First-principles data

Formula	Space group	System	expt.	Method	Result
ordered GaSe0.5S0.5	-	2D slab	-	HSE06@PBE	theoretical smallest direct gap 2.979 eV
ordered CsCl0.6Br0.4	Cmmm, orthorhombic	uniaxial strain ε = -1% along [010]	-	PBE0@PBE	theoretical smallest direct gap 6.877 eV
S (sulphur)	P3121, trigonal	-	-	HSE06 hybrid DFT	theoretical smallest direct gap 3.688 eV
Cd2ZnTe3	P63mc, hexagonal	-	-	DFT (PBE)	theoretical smallest direct gap 0.589 eV
ordered CdS0.5Se0.5	P3m1, trigonal	-3.6% biaxial strain parallel to (0001), zero out-of-plane strain	-	r2SCAN meta-GGA	theoretical smallest direct gap 1.162 eV
NaLaHfSnO6	I-4, tetragonal	uniaxial strain ε = +0.8% along [110]	-	PBE0@PBE	theoretical smallest direct gap 6.910 eV
Cd4SSe2Te	Pm	+2% biaxial strain in the (001) plane, other dimensions held	-	r2SCAN meta-GGA	theoretical smallest direct gap 0.683 eV
KTlI2	P-3m1, trigonal	-	-	RPBE	theoretical smallest direct gap 3.203 eV
alpha-germanium monoselenide	-	-	smallest direct gap 1.15 eV (single crystal, room-temperature absorption)	r2SCAN meta-GGA	theoretical smallest direct gap 1.124 eV
CdZnS2	R3m	-2% biaxial strain in the (0001) plane	-	DFT (PBE)	theoretical smallest direct gap 1.245 eV
MgCd3S2Se2	P3m1, trigonal	-	-	GW (G0W0@PBEsol)	theoretical smallest direct gap 1.794 eV
t-zirconium dioxide	-	uniaxial strain ε = -1% along [100]	ZrO2 (tetragonal, P42/nmc): smallest direct gap 5.87 eV (film, nanostructure, 5 nm layers in Al2O3 nanolaminate, Al2O3 absorption subtracted, optical transmission and reflection)	HSE06@PBE	theoretical smallest direct gap 6.173 eV
ZnGeO2	C2/m, monoclinic	-	-	HSE06@PBE	theoretical smallest direct gap 2.550 eV
InSbNi2O6	R3, rhombohedral	-	ordered moment 1.89 μB (trigonal corundum-related Ni3TeO6 type, for Ni, 1.7 K, neutron powder diffraction)	HSEsol	theoretical smallest direct gap 2.559 eV; largest spin moment on one atom 1.678 μB
LaLuAl2O6	P-3m1, trigonal	at a pressure of 6 GPa	-	r2SCAN meta-GGA	theoretical smallest direct gap 4.542 eV
ordered Ge0.5Si2.5N4	Pm, monoclinic	[010]–[001] shear strain: +2.25%	-	HSE06@PBE	theoretical smallest direct gap 5.784 eV
YNbO4	P-4m2	-	YNbO4 (C2/c): optical gap 4.4 eV (luminescence excitation spectrum)	PBE0	theoretical smallest direct gap 4.149 eV
ZnSiO3 (zinc metasilicate)	Ibam, orthorhombic	(100) in-plane biaxial strain of +2%	-	PBE0@PBE	theoretical smallest direct gap 6.238 eV
SrZrO2Te	P4/mmm, tetragonal	-	-	DFT-LDA	theoretical smallest direct gap 1.744 eV
CaBe2CS	P3m1, trigonal	(0001) in-plane biaxial strain of +2.4%	-	PBE0@PBE	theoretical smallest direct gap 4.166 eV
YAlO3	R-3c	-	-	GW (G0W0@PBE)	theoretical smallest direct gap 7.197 eV
zinc-blende ZnSe	F-43m	-	band gap 2.58 eV (298 K)	r2SCAN+D3(BJ)	theoretical smallest direct gap 1.971 eV
ordered Zr0.5Ti0.5O2	I-4m2, tetragonal	(001) in-plane biaxial strain of +2%	unstrained Zr0.5Ti0.5O2 (alloy, Pbcn): band gap 3.65 eV (diffuse reflectance at room temperature)	WC	theoretical smallest direct gap 2.489 eV
rhombohedral BTO	R3m, rhombohedral	uniaxial strain ε = +1% along [0001]	unstrained BaTiO3 (tetragonal, P4mm): smallest direct gap 3.13 eV (single crystal, 298 K, from k^2 extrapolation, optical absorption edge)	HSE06 hybrid DFT	theoretical smallest direct gap 4.588 eV